Calculated properties

Ba₃Hg₄Pb₇ [C2/m, monoclinic] / DFT (r2SCAN) / atomic volume 32.4 Å³/atom
lanthanum(III) molybdate [C2/c, monoclinic] / r²SCAN+U / atomic volume 15.2 Å³/atom [experiment: volume 15.21 Å³/atom (diffraction)]
CaCd2Sb2 [P-3m1] / DFT (r2SCAN) / atomic volume 28.9 Å³/atom [experiment: volume 28.44 Å³/atom (diffraction)]
KCu3Te2 [C2/m] / r²SCAN+rVV10 / atomic volume 22.8 Å³/atom [experiment: volume 23.66 Å³/atom (diffraction)]